Computed values

Experiment gives KCuF3 (I4/mcm) a volume of 13.49 Å³/atom (diffraction).
Q: What does r²SCAN+U give for perovskite KCuF₃ (space group I4/mcm, tetragonal)?
A: The volume is 13 Å³/atom.

In the lab, LiCoO2 (R-3m) shows a volume of 8.06 Å³/atom (diffraction).
Q: What does rVV10 give for layered LiCoO2 (space group R-3m)?
A: The volume is 8 Å³/atom.

Experimentally, ScAu (Pm-3m) has a formation enthalpy of -152 kJ/mol.
Q: What does rVV10 give for ScAu (space group Pm-3m)?
A: The ΔHf is -0.8 eV/atom.

Experiment gives BeS (F-43m) a = 4.865 Å (sphalerite, 298 K).
Task: estimate the r²SCAN+D4 result for zinc-blende BeS (space group F-43m).
Answer: length of lattice vector a 4.852 Å

Q: What does r2SCAN give for alpha-ThSi2-type LaSi₂?
A: The volume is 22 Å³/atom.

Measurements on ThS (Fm-3m) find a = 5.671 Å (diffraction).
Task: estimate the PBEsol result for rock salt ThS.
Answer: length of lattice vector a 5.656 Å

As measured, AgCd2GaS4 (Pmn21) has a volume of 23.30 Å³/atom (293 K, diffraction).
Q: What does HSE06+D3 give for AgCd2GaS4 (space group Pmn21)?
A: The volume is 23 Å³/atom.

Q: What does PBE0 give for monoclinic FeTe₂O₅Br (space group P2₁/c, monoclinic)?
A: The calculated minimum direct band gap is 3.58 eV.

Experimentally, Cr (Im-3m) has a shear modulus of 117 GPa (bcc), a Young's modulus of 279 GPa (293 K), a Poisson's ratio of 0.21 (293 K), a C11 of 339.8 GPa (bcc, 298 K) and a C12 of 66 GPa (single crystal).
Task: estimate the HSE06+D3 result for cubic Cr (space group Im3̄m, cubic).
Answer: isotropic modulus of rigidity 123 GPa, polycrystalline elastic modulus E 273 GPa, aggregate Poisson's ratio 0.107, elastic modulus C11 285 GPa, elastic modulus C12 31.2 GPa and elastic modulus C13 31.2 GPa

Experiment gives CaAl2 (Fd-3m) a Young's modulus of 85.5 GPa (nanoindentation) and a C11 of 97 GPa.
Q: What does vdW-DF3-opt2 give for C15 CaAl₂ (space group Fd3̄m, cubic)?
A: The isotropic modulus of rigidity is 42.5 GPa, the polycrystalline elastic modulus E is 103 GPa, the aggregate Poisson's ratio is 0.211, the elastic modulus C11 is 117 GPa, the elastic modulus C12 is 30.2 GPa and the elastic modulus C13 is 30.2 GPa.

Experiment gives CeRu4P12 (Im-3) a band gap of 0.09 eV (filled skutterudite, resistivity).
Q: What does LC-ωPBE give for cubic CeRu₄P₁₂ (space group Im3̄, cubic) (with r2SCAN cell and atomic positions)?
A: The calculated minimum direct band gap is 3.54 eV.

Experiment gives CuB2O4 (I-42d) a refractive index of 1.75 (at 589 nm) and a size of the birefringence of 0.0031 (at 800 nm, 293 K, static birefringence at the 1.55 eV probe energy).
Q: What does PBE0 give for CuB2O4 (space group I-42d) (remark: of the electrons alone, at long wavelengths)?
A: The real part of the refractive index is 1.77 and the birefringence is 0.0209.